[DFT-PBEsol] zinc-blende AlP [F-43m], (110) surface, 13.6 Å film: electron affinity = 4.78 eV
[DFT-PBEsol] NiHfSi(110) [No. 216], 6.1 Å film: calculated band gap = 0.00 eV
[DFT-PBEsol] Al2O3 [No. 148], Ge-on-Al substitution (site 2 of 3), 25% Ge: calculated widest gap near the Fermi level = 3.230 eV, calculated gap between filled and empty levels = 0.000 eV; vs measured: undoped Al2O3 (R-3c): band gap = 9.0 eV
[DFT (LDA)] ordered Mg0.8Zn0.2O [No. 71] (remark: doubtful: it includes the strain energy of another functional's geometry): formation energy = -2.88 eV/atom
[rSCAN] TiTaVN3 [C2]: calculated band gap = 0.00 eV
[DFT-PBE] delta-SnAu: density of states within about 0.4 eV of the Fermi level = 0.345 states/eV per atom
[DFT-PBEsol] L12 Ni3Mn: net magnetic moment = 1.20 μB/atom; vs measured: saturation moment per atom = 1.02 μB (atomically ordered)
[DFT-PBEsol] MgCaO2 [R-3m], (10-10) surface, 4.6 Å film: ionization energy = 3.58 eV
[LAK] NaYbS2 [R-3m], (11-20) surface, 7.8 Å film (remark: 4f levels left out): ionization energy = 5.47 eV
[DFT-PBEsol] Fe3InO6 [No. 146], neutral O vacancy (site 2 of 2), 40-atom cell, from the pure elements: formation energy = 3.15 eV
[DFT (r2SCAN)] SnGeSi4 [No. 20]: density = 3.709 g/cm³, mean distance to the nearest neighbour = 2.421 Å, lattice constant a = 5.668 Å, lattice constant b = 16.96 Å, lattice constant c = 5.657 Å, mean distance from Ge to its 4 nearest neighbours = 2.403 Å
[DFT-PBEsol] AlB2N3 [No. 156]: volume = 7.4 Å³/atom
[HSE06@PBE] 4H-SiC(10-10), 5.3 Å film, hydrogen-capped: calculated band gap = 4.21 eV; vs measured: bulk SiC (4H, P63mc): band gap = 3.26 eV (indirect)
[DFT (r2SCAN)] Sn3Ge8Si3 [No. 8]: density of states within about 0.4 eV of the Fermi level = 0.059 states/eV per atom
[DFT (r2SCAN)] GaRhTh(10-10) [No. 189], 12.3 Å film: work function = 2.85 eV
[PET-OMat-S+D3(BJ) (machine-learned potential)] InAgBr4 [No. 14]: volume = 28.8 Å³/atom
[MACE-MPA-0 (machine-learned potential)] SnMgO2(010) [No. 11], 5.3 Å film: surface energy = 0.74 J/m2
[DFT (r2SCAN)] C [No. 166], two-dimensional crystal, 1 layer: calculated band gap = 0.00 eV; vs measured: C (graphene, P6/mmm): band gap = 0.0 eV (monolayer)
[PET-OMat-S (machine-learned potential)] WNbTe4 [No. 187], Bi-on-Te substitution (next to 3 Nb), 1 in 16 (remark: doubtful: it includes the strain energy of another functional's geometry): substitution energy = 1.42 eV
[DFT-PBE] ZrO2 [P42/nmc], (100) surface, 7.2 Å film: calculated band gap = 3.52 eV; vs measured: bulk ZrO2 (tetragonal, P42/nmc): band gap = 5.8 eV
[PBE+D3(BJ)] ordered W0.5Mo0.5Se2 [No. 187]: calculated widest gap near the Fermi level = 0.782 eV, calculated gap between filled and empty levels = 0.782 eV; vs measured: W0.5Mo0.5Se2 (monolayer, P63/mmc): optical gap = 1.65 eV (monolayer, 12 K, photoluminescence)
[PBE+D3] Ge2CO2 [No. 119], two-dimensional crystal, 2 layers: electron affinity = 6.05 eV
[rSCAN] Ga3SbS4 [No. 139], neutral S vacancy (next to 5 Ga and 1 Sb), 32-atom cell: density of states within about 0.4 eV of the Fermi level = 0.225 states/eV per atom
[TPSS] MnNiP [P-62m], Se substituting for P (next to 3 Mn and 6 Ni), 16.7% Se: density of states within about 0.4 eV of the Fermi level = 0.654 states/eV per atom, spin polarisation near the Fermi level = -36.87 %, net spin moment of the cell = 13.67 μB, largest spin moment on one atom = 2.397 μB
[DFT-PBEsol] NbVO4(100) [No. 113], 7.0 Å film: mean distance to the nearest neighbour = 1.885 Å, distance between the film's outermost nuclei = 6.723 Å, shortest distance between two atoms = 1.832 Å
[DFT (LDA)] MoTiSe2Te2 [No. 156]: density of states within about 0.4 eV of the Fermi level = 0.422 states/eV per atom
[r²SCAN+D3(BJ)] ordered TiSi0.875Ge0.125 [No. 10], As-on-Si substitution (site 5 of 5), 1 in 14 (remark: doubtful: it includes the strain energy of another functional's geometry): substitution energy = 0.14 eV
[DFT (r2SCAN)] Ga2InPAs2 [No. 44]: calculated widest gap near the Fermi level = 0.955 eV, calculated gap between filled and empty levels = 0.955 eV
[DFT-PBEsol] ordered Sn0.5Ge0.5F2 [No. 20]: mean electron effective mass = 0.76 m_e
[DFT-PBE] Sn2CuAu, (010)-oriented film, about 11 Å thick ({0001} on the underlying hexagonal axes): work function = 4.42 eV
[DFT-PBEsol] SnHfCd2O6 [No. 8]: mean distance from Sn to its 6 nearest neighbours = 2.106 Å, mean distance from Hf to its 6 nearest neighbours = 2.113 Å
[DFT-PBEsol] AuRbO2(100) [No. 63], 9.4 Å film: surface energy = 0.19 J/m2